Calculated properties

With DFT (PBE), we obtain for hexagonal TiBaO3 (+1% [1-100] uniaxial strain) a calculated VBM–CBM gap of 1.81 eV. Measurements on unstrained TiBaO3 (P4mm) find a band gap of 3.1 eV (powder, diffuse reflectance).

With rVV10, we obtain for Zr2NbLuH6 (Amm2) (1.5 GPa) a mean density of states in a window of roughly ±0.2 eV centred on E_F of 0.529 states/eV per atom.

Calculations on AlInN2 (P3m1) (biaxially strained by -1% in the (11-20) plane) with HSE06@PBE yield a calculated VBM–CBM gap of 2.10 eV. Experiment gives Al0.5In0.5N (alloy, wurtzite, P63mc) an optical gap of 2.56 eV (film, sputtered on sapphire, degenerate n-type 10^20-10^21 cm-3, Burstein-Moss shifted).

With r2SCAN meta-GGA, we obtain for NbTiGe2Si2 (F222) a density ρ of 6.261 g cm⁻³, a nearest-neighbor distance averaged over all atoms of 2.586 Å, a unit cell dimension a of 4.895 Å, a unit-cell edge length b of 8.496 Å, a c-axis lattice parameter of 8.730 Å and a mean distance between the niobium site and the 10 closest atoms of 2.747 Å.